Simulation summary

Formula & Space group & System & experiment & Method & Remark & Result \\
\hline
Eu(CH$_3$ON)$_2$(HCO$_2$)$_3$ & C2 & - & - & r2SCAN & - & 1D u$_{rms}$(N) at 298 K 0.185 angstrom; 1D u$_{rms}$(H) at 298 K 0.275 angstrom; 1D u$_{rms}$(Eu) at 298 K 0.099 angstrom; 1D u$_{rms}$(C) at 298 K 0.154 angstrom; 1D u$_{rms}$(O) at 298 K 0.155 angstrom \\
SrCu2O2 & I41/amd & electrons & - & HSE06 + spin-orbit coupling & - & peak thermoelectric power factor per relaxation time at 300 K 9.5 ×10¹⁰ W/(m K² s); peak thermoelectric power factor per relaxation time at 600 K 30 ×10¹⁰ W/(m K² s); peak thermoelectric power factor per relaxation time at 900 K 56 ×10¹⁰ W/(m K² s) \\
AgCu$_2$PSe$_4$ & I$\bar{4}$2m & - & - & GW (G0W0@r²SCAN) & - & theoretical VBM–CBM gap 1.1 eV \\
orthorhombic Sb$_2$Se$_3$ & - & - & - & HSE06 + spin-orbit coupling & - & intrinsic conductivity per unit relaxation time (σ/τ) at T = 600 K 4.2e-05 ×10¹⁸ per Ω m s \\
BaAu2S2 & I41/amd & - & band gap 2.49 eV & GW (G0W0@r²SCAN) & - & theoretical smallest direct gap 2.98 eV \\
BaAlIrO$_6$ & P312 & - & - & r2SCAN & - & theoretical band gap with SOC 0.19 eV \\
GeSb$_2$Te$_4$ & R3m & Ni-on-Ge substitution, Δμ at the growth limit of lowest defect ΔH$_f$ & - & r²SCAN+rVV10 with HSE06 band edges & - & ΔE$_f$(q = +2) with the Fermi energy at the VBM 1.52 eV \\
ordered Ba$_{1.5}$Sr$_{1.5}$SbN & P6$_3$/mmc & mobile holes (h⁺) & - & r²SCAN + spin-orbit coupling & The undoped crystal's own electrons and holes change the coefficient by 10 μV/K or more up to 10¹⁸ per cm³ at 900 K, and the second set's often at heavier doping and lower temperature too. Those values hang on the gap, and on giving electrons and holes the same relaxation time. r2SCAN usually makes a gap too narrow. HSE06 gives these bands a gap of 1.25 eV & S at carrier concentration 1e+21 cm⁻³ and T = 600 K 71 uV/K \\
CsSb(PO$_4$)$_2$ & P$\bar{3}$ & O vacancy defect, Wyckoff position 2d (1/3, 2/3, 0.15) & - & r²SCAN with HSE06 band edges & further charges may be stable & transition level ε(+2/+1) measured from the VBM 1.89 eV \\
Y$_2$SiO$_4$Se & Pbcm & negative charge carriers (e⁻) & - & HSE06 + spin-orbit coupling & - & (S²σ/τ)_max at T = 300 K subject to abs(S) ≥ 100 μV/K 10 ×10¹⁰ W/(m K² s) \\
Lu$_2$Hf$_2$O$_7$ & C2/m & mobile holes (h⁺) & - & HSE06 + spin-orbit coupling & - & peak thermoelectric power factor per relaxation time at 300 K 14 ×10¹⁰ W/(m K² s); peak thermoelectric power factor per relaxation time at 600 K 23 ×10¹⁰ W/(m K² s); peak thermoelectric power factor per relaxation time at 900 K 27 ×10¹⁰ W/(m K² s) \\
Sr$_5$Pd$_2$Ag & I4/mcm & - & - & r2SCAN & - & number of electrons outside the atoms per formula unit 0.07 \\